First-principles data

SrYRu2Ge2 (P4mm) by HSE06 → mean density of states in a window of roughly ±0.2 eV centred on E_F 0.525 states/eV per atom
TiPt4Al (Cmmm) by MACE-MPA-0 (machine-learned potential) → G_VRH 54.29 GPa, Young's modulus (Voigt–Reuss–Hill average) 149.6 GPa, Hill-averaged Poisson ratio 0.378, polycrystalline longitudinal sound velocity 4.228 km s⁻¹, polycrystalline transverse sound velocity 1.872 km s⁻¹, Debye temperature from elastic constants 253.5 K
Al2Ni3In (R-3m) by r2SCAN → crystal density 6.864 g/cm³, nearest-neighbor distance averaged over all atoms 2.517 Å, unit cell dimension a 4.866 Å, c-axis lattice parameter 12.20 Å, average of the 16 shortest interatomic distances from the Al site 2.915 Å
Li2AgCu2 (I4/mmm) by r2SCAN+SOC → computed energy band gap 0.00 eV
In3GaSeS3 (Pm), (001) biaxial strain, ε = -1% by HISS+SOC → mean atomic volume 24.9 Å³/atom
Au2Cu2InSn (I4mm) by r2SCAN → mean density of states in a window of roughly ±0.2 eV centred on E_F 0.278 states/eV per atom
cubic BaFeO3, P = 3 GPa by r2SCAN+SOC → total magnetic moment per atom 0.80 μB/atom [expt.: BaFeO3 (cubic perovskite, Pm-3m) at ambient pressure: saturation moment per atom 0.7 μB (powder, in a saturating field, magnetisation)]
Ba2MgB2O6 (R-3m) by PET-OMAD-S (machine-learned potential) → average lattice thermal conductivity at 300 K 2.616 W/m-K, 300 K lattice thermal conductivity (LTC) transverse to the c axis 2.873 W/m-K, c-axis lattice thermal conductivity at 300 K 2.103 W/m-K, orientation-averaged phonon thermal conductivity at 300 K for isotopically pure material 2.630 W/m-K
Sn3Se2Te (P2_1/m), lattice parameters set to Pb3Se2Te values by r2SCAN → nearest-neighbor distance averaged over all atoms 2.889 Å, average of the 6 shortest interatomic distances from the Sn site 3.153 Å
Cu2AuZn3 (P4/mmm) by LDA → E_form -0.13 eV/atom
BaCdGa (P63/mmc) by r2SCAN → lowest optical phonon frequency at Γ (imaginary shown as negative) 39.46 cm^-1
A15 Nb3Au, (110) biaxial strain, ε = +0.5% by vdW-DF3-opt2 → mean atomic volume 17.7 Å³/atom [expt.: unstrained Nb3Au (Pm-3n): volume 17.66 Å³/atom (diffraction)]
TaPt (Cmcm) by LDA → mean density of states in a window of roughly ±0.2 eV centred on E_F 0.853 states/eV per atom, mean Fermi velocity ⟨v_F⟩ 3.476 10⁵ m/s
alpha-nitrogen (N), P = 3 GPa by r2SCAN+D3(BJ) → computed direct band gap 7.459 eV [expt.: N2 (Pa-3): optical gap 8.5 eV (film, 6 K, VUV absorption)]
ScOF (Pnma) by PET-OMAD-S (machine-learned potential) → mean atomic volume 11.0 Å³/atom [expt.: ScOF (P21/c): volume 11.46 Å³/atom (diffraction)]
CeSn3O8 (Pm-3m) by r2SCAN → E_form -2.02 eV/atom
CaZrO3 (R-3) by HSE06+BSE → lowest direct exciton binding energy 1.026 eV, optical gap (lowest bright exciton) 5.542 eV, refractive index at 589 nm including excitonic effects 2.051 [expt.: CaZrO3 (orthorhombic perovskite, Pnma): refractive index 2.05 (at 589 nm, least principal value)]
Pb2Sb2O4IBr (Pm) by HSE06 → crystal density 6.327 g/cm³, nearest-neighbor distance averaged over all atoms 2.291 Å, unit cell dimension a 7.403 Å, lattice constant b 4.161 Å, c-axis lattice parameter 8.121 Å, β angle of the conventional unit cell 103.0 deg
LiAg2Si (Fm-3m) by AM05 → E_form -0.15 eV/atom
Ba2AgAuSb2 (Pc), -0.5% axial strain in the [100] direction by r2SCAN → E(ε) − E(0) 0.136 meV atom⁻¹, uniaxial normal stress (compression negative) -0.277 GPa
hcp Al (P63/mmc), +1.6% uniaxial strain along [0001], other dimensions held by HISS → mean Fermi velocity ⟨v_F⟩ 16.95 10⁵ m/s, uniaxial normal stress (compression negative) 2.776 GPa
In3BAl2Sb6 (Pmm2) by HSE06 → computed direct band gap 0.429 eV, hole effective mass (harmonic mean over directions) 0.089 m_e
CaBi2SO3 (Cm) by PBEsol → polycrystalline transverse sound velocity 1.605 km s⁻¹, Debye temperature from elastic constants 194.0 K
SrCaPd2Zn (Imm2) by PBEsol → computed energy band gap 0.00 eV
Ba2Zn2GePb (Amm2) by r2SCAN+rVV10 → mean density of states in a window of roughly ±0.4 eV centred on E_F 0.319 states/eV per atom
GaAl2PAs2 (I-4m2), +1% axial strain in the [001] direction by DD-r2SCANH → computed energy band gap 2.15 eV
Au4GeBi2S (I4/mmm) by HISS → mean density of states in a window of roughly ±0.2 eV centred on E_F 0.303 states/eV per atom
Sr2ZnO3 (Pnma) by HSE06 → unit cell dimension a 7.242 Å, lattice constant b 3.479 Å, c-axis lattice parameter 13.94 Å, crystal density 5.459 g/cm³, nearest-neighbor distance averaged over all atoms 2.165 Å
CuIn3As2Se2 (P-4m2) by PET-OMat-S (machine-learned potential) → mean atomic volume 27.4 Å³/atom
AgCd2InS4 (I-42m) by SevenNet-l3i5+D3(BJ) (machine-learned potential) → G_VRH 13.49 GPa, Young's modulus (Voigt–Reuss–Hill average) 37.63 GPa, single-crystal elastic constant C11 69.87 GPa, single-crystal elastic constant C12 55.07 GPa, single-crystal elastic constant C13 54.27 GPa, single-crystal elastic constant C33 68.83 GPa
hR24-WB3 (R-3m) by PET-MAD-S 1.6 (machine-learned potential) → single-crystal elastic constant C44 244.6 GPa, Hill-averaged Poisson ratio 0.186, polycrystalline longitudinal sound velocity 7.902 km s⁻¹, polycrystalline transverse sound velocity 4.907 km s⁻¹, Debye temperature from elastic constants 769.9 K
Ti2Sn (I4/mmm), on the lattice of Hf2Sn by LDA → mean density of states in a window of roughly ±0.2 eV centred on E_F 1.262 states/eV per atom, mean Fermi velocity ⟨v_F⟩ 1.770 10⁵ m/s